DFT results

crystal	symmetry	measured	method	result
triclinic C<sub>10</sub>H<sub>12</sub>Br<sub>2</sub>CuN<sub>4</sub>O<sub>2</sub>	#2	volume 10.84 Å³/atom (123 K, diffraction)	r²SCAN+rVV10	mean atomic volume 10.4 Å^3/atom
tetragonal In<sub>6</sub>PtCa	#123	-	r2SCAN	ΔH<sub>f</sub> -0.42 eV atom⁻¹